DFT results

HSE06 run on ordered ScCuSTe0.5Se0.5 (space group Cm) finished: calculated minimum direct band gap = 1.372 eV
HSE06 run on ordered Hg0.5Mg0.5Se (space group Pmc21), biaxially strained by +3.6% in the (001) plane, cell otherwise fixed finished: calculated minimum direct band gap = 1.369 eV, strain energy per atom = 23.55 meV atom⁻¹, avg. in-plane stress (+ = tension) = 3.486 GPa
PBEsol+U run on S3Sc2SeZn (space group Cm), using the ZnGa2SeS3 cell parameters finished: calculated minimum direct band gap = 1.702 eV
HSE06 run on NaPS2 (space group C2/c) finished: calculated minimum direct band gap = 2.222 eV
evGW0@r2SCAN run on Cl4MgNa2 (space group Cmmm) finished: calculated minimum direct band gap = 8.717 eV
HSE06 run on MgZnO2 (space group R3m), at 6 GPa finished: calculated minimum direct band gap = 3.394 eV; vs observed: MgZnO2 (alloy, P63mc): band gap = 4.5 eV (film)
LDA run on BIn2P3 (space group I-4m2) finished: calculated minimum direct band gap = 0.293 eV
TASK run on wurtzite GaP (space group P63mc) finished: calculated minimum direct band gap = 2.272 eV; vs observed: GaP (P63mc): band gap = 2.19 eV (nanostructure, film, 10 K, photoluminescence excitation)
optB88-vdW run on Y4S3O4 (space group Amm2) finished: calculated minimum direct band gap = 2.097 eV
sX-LDA run on Ge2O6ScTa (space group Amm2) finished: calculated minimum direct band gap = 3.828 eV
r2SCAN run on Al2InNP2 (space group P3m1), at 4 GPa finished: calculated minimum direct band gap = 0.505 eV
r2SCAN run on SrSnCl6 (space group Fm-3m) finished: calculated minimum direct band gap = 2.687 eV
PBEsol run on TlSe-type InTe2Tl, at 1.5 GPa finished: calculated minimum direct band gap = 0.502 eV
WC run on ordered GaP0.5As0.5 (space group P3m1), +0.5% isotropic strain within the (0001) plane finished: calculated minimum direct band gap = 0.718 eV; vs observed: GaP0.5As0.5 (alloy, F-43m): smallest direct gap = 2.04 eV (polycrystal, 1e+17 carriers per cm³, 300 K, electroreflectance)
GLLB-SC run on chalcopyrite MgSiN2 (space group I-42d) finished: calculated minimum direct band gap = 6.632 eV; vs observed: MgSiN2 (Pna21): smallest direct gap = 6.35 eV (film, optical transmittance)
mTASK run on Al2InP3 (space group I-4m2), at 4 GPa finished: calculated minimum direct band gap = 2.824 eV
HSE06 run on As2Ca2Sr (space group P-3m1), biaxially strained by +2.4% in the (0001) plane, cell otherwise fixed finished: calculated minimum direct band gap = 2.102 eV
HSE06 run on ClGeI (space group Pnma), using the SnClI cell parameters finished: calculated minimum direct band gap = 2.964 eV
r2SCAN run on As4Ca3P2Sr3 (space group P-62m) (remark: doubtful: the gap is so narrow that the bands may be crossed or inverted) finished: calculated minimum direct band gap = 1.077 eV
HSE12 run on ordered MgSe0.5Te0.5 (space group R3m), -2.4% isotropic strain within the (0001) plane finished: calculated minimum direct band gap = 2.785 eV, strain energy per atom = 8.749 meV atom⁻¹, avg. in-plane stress (+ = tension) = -1.995 GPa
mTASK run on In2O3S3Si2 (space group P1), +2% [001] uniaxial strain, lateral dimensions fixed finished: calculated minimum direct band gap = 2.999 eV
DSH run on AgBi3O6 (space group P2/m) finished: calculated minimum direct band gap = 2.101 eV
DD-r2SCANH+SOC run on I2O2Pb2Sr (space group C2/m) finished: calculated minimum direct band gap = 3.775 eV
CAM-B3LYP run on ordered Ga0.5Al0.5Sb (space group R3m), +2.4% isotropic strain within the (0001) plane finished: calculated minimum direct band gap = 2.620 eV